Computed values

| Compound | Symmetry | System | Functional | Result | measured |
|---|---|---|---|---|---|
| tetragonal lead tin titanium oxide Pb₂SnTiO₆ | P4/mmm, #123 | - | GGA-PBEsol | cell length a 4.010 Å; c lattice constant 7.967 Å; ρ_calc 8.774 g/cc; average nearest-neighbor distance ⟨d_NN⟩ 2.131 Å; min. Pb–1NN distance 2.769 Å; longest Pb bond length in the first coordination shell 2.884 Å | - |
| trigonal Cd₆Te₅Se | P31m, #157 | biaxial ε_∥ = +1.6%, (0001) plane | GGA-PBE | cell length a 8.139 Å; c lattice constant 7.495 Å; ρ_calc 5.374 g/cc; average nearest-neighbor distance ⟨d_NN⟩ 2.810 Å; min. Se–1NN distance 2.711 Å; longest Se bond length in the first coordination shell 2.734 Å | - |
| In7GaP4As4 | Pmm2 | +1.6% biaxial strain in the (001) plane | GGA-PBE | cell length a 8.637 Å; cell parameter along the b axis 8.663 Å; c lattice constant 5.909 Å; ρ_calc 4.871 g/cc; average nearest-neighbor distance ⟨d_NN⟩ 2.573 Å; min. As–1NN distance 2.523 Å | - |
| trigonal sodium palladium carbide Na₂PdC₂ | P3̄m1, #164 | biaxial ε_∥ = +2%, (0001) plane | GGA-PBEsol | cell length a 4.548 Å; c lattice constant 5.202 Å; ρ_calc 3.144 g/cc; average nearest-neighbor distance ⟨d_NN⟩ 1.972 Å; min. Pd–1NN distance 1.966 Å; longest Pd bond length in the first coordination shell 1.966 Å | unstrained Na2PdC2 (P-3m1): a = 4.464 Å (powder diffraction) |
| monoclinic osmium iridium sulfide OsIrS₄ | P2/m, #10 | at 1 GPa | rVV10 | cell length a 4.970 Å; cell parameter along the b axis 3.520 Å; c lattice constant 6.186 Å; ρ_calc 7.837 g/cc; average nearest-neighbor distance ⟨d_NN⟩ 2.396 Å; min. Os–1NN distance 2.390 Å | - |
| monoclinic IrPdGeSi | Pm, #6 | biaxial ε_∥ = +2.4%, (100) plane | LDA | cell length a 5.386 Å; cell parameter along the b axis 3.609 Å; c lattice constant 6.229 Å; ρ_calc 10.95 g/cc; average nearest-neighbor distance ⟨d_NN⟩ 2.430 Å; min. Pd–1NN distance 2.425 Å | - |
| tetragonal lead zirconate titanate 50/50 | P4mm, #99 | biaxial ε_∥ = +1.2%, (001) plane | GGA-PBEsol | cell length a 4.037 Å; c lattice constant 8.289 Å; ρ_calc 7.984 g/cc; average nearest-neighbor distance ⟨d_NN⟩ 2.073 Å; min. Ti–1NN distance 1.773 Å; longest Ti bond length in the first coordination shell 1.773 Å | - |
| hexagonal zirconium aluminum carbide Zr₂Al₃C₄ | P6₃/mmc, #194 | - | r²SCAN | cell length a 3.348 Å; c lattice constant 22.21 Å; ρ_calc 4.796 g/cc; average nearest-neighbor distance ⟨d_NN⟩ 2.108 Å | Zr2Al3C4 (P63/mmc): a = 3.34 Å (film, in-plane X-ray diffraction); Zr2Al3C4 (P63mc): density = 4.73 g/cm³ (ceramic) |
| rhombohedral indium gallium aluminum oxide In₂GaAlO₆ | R3, #146 | biaxial ε_∥ = +0.75%, (112̄0) plane | GGA-PBEsol | cell length a 5.232 Å; c lattice constant 13.69 Å; ρ_calc 6.526 g/cc; average nearest-neighbor distance ⟨d_NN⟩ 1.960 Å; min. Al–1NN distance 1.890 Å; longest Al bond length in the first coordination shell 2.011 Å | - |
| 3R-TaS2 | R3m | at 1 GPa | r2SCAN+D3(BJ) | cell length a 3.311 Å; c lattice constant 18.02 Å; ρ_calc 7.138 g/cc; average nearest-neighbor distance ⟨d_NN⟩ 2.462 Å; min. Ta–1NN distance 2.461 Å; longest Ta bond length in the first coordination shell 2.464 Å | TaS2 (3-layer polytype, R3m) at ambient pressure: a = 3.32, c = 17.94 Å (powder X-ray diffraction); TaS2 (phase not stated) at ambient pressure: density = 6.86 g/cm³ |
| tetragonal strontium calcium titanium oxide SrCaTi₂O₆ | P4/mmm, #123 | at 5 GPa | GGA-PBE | cell length a 3.876 Å; c lattice constant 7.748 Å; ρ_calc 4.556 g/cc; average nearest-neighbor distance ⟨d_NN⟩ 2.090 Å; min. O–1NN distance 1.913 Å; longest O bond length in the first coordination shell 1.962 Å | - |
| orthorhombic ordered Cd₀.₁Zn₀.₉ | Amm2, #38 | at 5 GPa | r²SCAN | cell length a 4.574 Å; cell parameter along the b axis 2.693 Å; c lattice constant 23.12 Å; ρ_calc 8.174 g/cc; average nearest-neighbor distance ⟨d_NN⟩ 2.617 Å; min. Cd–1NN distance 2.693 Å | - |
| tetragonal barium strontium hafnium oxide BaSrHf₂O₆ | P4/mmm, #123 | at 10 GPa | GGA-PBE | cell length a 4.102 Å; c lattice constant 8.203 Å; ρ_calc 8.155 g/cc; average nearest-neighbor distance ⟨d_NN⟩ 2.212 Å; min. O–1NN distance 2.025 Å; longest O bond length in the first coordination shell 2.076 Å | - |
| RuFeO2F2 | C2/c | - | PBE+U | cell length a 12.54 Å; cell parameter along the b axis 4.985 Å; c lattice constant 5.541 Å; cell angle beta (conventional cell) 90.30 deg | - |
| rhombohedral magnesium thallium nickel oxide Mg₃TlNiO₆ | R3̄c, #167 | - | PBE+U | cell length a 8.963 Å; c lattice constant 10.70 Å | - |
| monoclinic magnesium metasilicate | C2/m, #12 | biaxial ε_∥ = -1.5%, (100) plane | LDA | cell length a 12.48 Å; cell parameter along the b axis 2.840 Å; c lattice constant 5.485 Å; ρ_calc 3.482 g/cc; average nearest-neighbor distance ⟨d_NN⟩ 1.684 Å; min. Si–1NN distance 1.586 Å | unstrained MgSiO3 (enstatite (orthorhombic), Pbca): density = 3.18 g/cm³ (synthetic) |
| orthorhombic ordered InP₀.₈As₀.₂ | Imm2, #44 | [010] axis strained uniaxially by +3% | GGA-PBE | cell length a 4.247 Å; cell parameter along the b axis 21.87 Å; c lattice constant 5.903 Å; ρ_calc 4.682 g/cc; average nearest-neighbor distance ⟨d_NN⟩ 2.598 Å; min. P–1NN distance 2.589 Å | - |
| hexagonal Sc₂H₃P₃O₉ | P6₃/m, #176 | - | GGA-PBE | cell length a 8.544 Å; c lattice constant 7.801 Å; ρ_calc 2.221 g/cc; average nearest-neighbor distance ⟨d_NN⟩ 1.551 Å; min. Sc–1NN distance 2.026 Å; longest Sc bond length in the first coordination shell 2.220 Å | a = 8.306, c = 7.697 Å (293 K, diffraction) |
| orthorhombic HfSn₂SiO₈ | Cmm2, #35 | [010] axis strained uniaxially by -1.5% | GGA-PBEsol | cell length a 6.547 Å; cell parameter along the b axis 6.471 Å; c lattice constant 6.200 Å; ρ_calc 7.232 g/cc; average nearest-neighbor distance ⟨d_NN⟩ 1.904 Å; min. Si–1NN distance 1.806 Å | - |
| trigonal Ga₃N₂P | P3m1, #156 | - | GGA-PBEsol | cell length a 3.386 Å; c lattice constant 16.86 Å; ρ_calc 5.318 g/cc; average nearest-neighbor distance ⟨d_NN⟩ 2.030 Å | - |
| hexagonal scandium gallium oxide ScGaO₃ | P6₃/mmc, #194 | biaxial ε_∥ = -1.2%, (112̄0) plane | r²SCAN | cell length a 3.266 Å; c lattice constant 11.61 Å; ρ_calc 4.975 g/cc; average nearest-neighbor distance ⟨d_NN⟩ 1.953 Å; min. Ga–1NN distance 1.893 Å; longest Ga bond length in the first coordination shell 1.931 Å | - |
| monoclinic Bi₄PO₄I | C2/m, #12 | - | GGA-PBEsol | cell length a 12.70 Å; cell parameter along the b axis 3.857 Å; c lattice constant 8.152 Å; ρ_calc 9.121 g/cc; average nearest-neighbor distance ⟨d_NN⟩ 2.414 Å; cell angle beta (conventional cell) 105.3 deg | - |
| orthorhombic Si₃GeSn₂ | Imm2, #44 | - | r²SCAN | cell length a 4.099 Å; cell parameter along the b axis 4.129 Å; c lattice constant 17.69 Å; ρ_calc 4.374 g/cc; average nearest-neighbor distance ⟨d_NN⟩ 2.481 Å; min. Ge–1NN distance 2.444 Å | - |
| SrZn2Sb2 | P-3m1 | -1.5% uniaxial strain along [11-20] | r²SCAN | cell length a 4.505 Å; c lattice constant 7.764 Å; ρ_calc 5.673 g/cc; average nearest-neighbor distance ⟨d_NN⟩ 2.817 Å; min. Zn–1NN distance 2.688 Å; longest Zn bond length in the first coordination shell 2.803 Å | unstrained SrZn2Sb2 (P-3m1): a = 4.5, c = 7.716 Å (polycrystal, powder X-ray diffraction) |
| Co2Ni3Si10 | I4/mmm | at 6 GPa | GGA-PBEsol | cell length a 3.734 Å; c lattice constant 26.46 Å; ρ_calc 5.174 g/cc; average nearest-neighbor distance ⟨d_NN⟩ 2.276 Å; min. Ni–1NN distance 2.281 Å; longest Ni bond length in the first coordination shell 2.316 Å | - |
| tetragonal Ca₂TiSiO₆ | P4/mmm, #123 | [110] axis strained uniaxially by -0.5% | GGA-PBEsol | cell length a 3.740 Å; c lattice constant 7.345 Å; ρ_calc 4.075 g/cc; average nearest-neighbor distance ⟨d_NN⟩ 1.962 Å; min. O–1NN distance 1.719 Å; longest O bond length in the first coordination shell 1.870 Å | - |
| In7PAs6 | R3 | - | GGA-PBEsol | cell length a 11.33 Å; c lattice constant 10.49 Å; ρ_calc 5.484 g/cc; average nearest-neighbor distance ⟨d_NN⟩ 2.605 Å; min. In–1NN distance 2.558 Å; longest In bond length in the first coordination shell 2.638 Å | - |
| hexagonal intermetallic Ag₃Cu₂In | P6̄m2, #187 | biaxial ε_∥ = +3%, (0001) plane | GGA-PBE | cell length a 3.055 Å; c lattice constant 13.08 Å; ρ_calc 8.883 g/cc; average nearest-neighbor distance ⟨d_NN⟩ 2.759 Å; min. In–1NN distance 2.776 Å; longest In bond length in the first coordination shell 3.055 Å | - |
| rhombohedral intermetallic NiCu₄ | R3̄m, #166 | [0001] axis strained uniaxially by -1.2% | GGA-PBEsol | cell length a 2.503 Å; c lattice constant 30.36 Å; ρ_calc 9.462 g/cc; average nearest-neighbor distance ⟨d_NN⟩ 2.478 Å; min. Ni–1NN distance 2.463 Å; longest Ni bond length in the first coordination shell 2.503 Å | - |
| spinel CuCrTiS₄ | Imma, #74 | biaxial ε_∥ = -0.5%, (100) plane | r²SCAN | cell length a 7.002 Å; cell parameter along the b axis 7.056 Å; c lattice constant 9.861 Å; ρ_calc 3.976 g/cc; average nearest-neighbor distance ⟨d_NN⟩ 2.297 Å; min. Cu–1NN distance 2.248 Å | unstrained CuCrTiS4 (spinel, Fd-3m): density = 3.93 g/cm³ (X-ray density) |
| orthorhombic intermetallic CoAg₂Cu | Pmm2, #25 | at 6 GPa | GGA-PBEsol | cell length a 2.631 Å; cell parameter along the b axis 4.383 Å; c lattice constant 4.659 Å; ρ_calc 10.46 g/cc; average nearest-neighbor distance ⟨d_NN⟩ 2.598 Å; min. Co–1NN distance 2.603 Å | - |
| rhombohedral lanthanum yttrium aluminum oxide LaYAl₂O₆ | R32, #155 | biaxial ε_∥ = -1%, (0001) plane | GGA-PBE | cell length a 5.309 Å; c lattice constant 13.06 Å; ρ_calc 5.902 g/cc; average nearest-neighbor distance ⟨d_NN⟩ 1.991 Å; min. La–1NN distance 2.398 Å; longest La bond length in the first coordination shell 2.398 Å | - |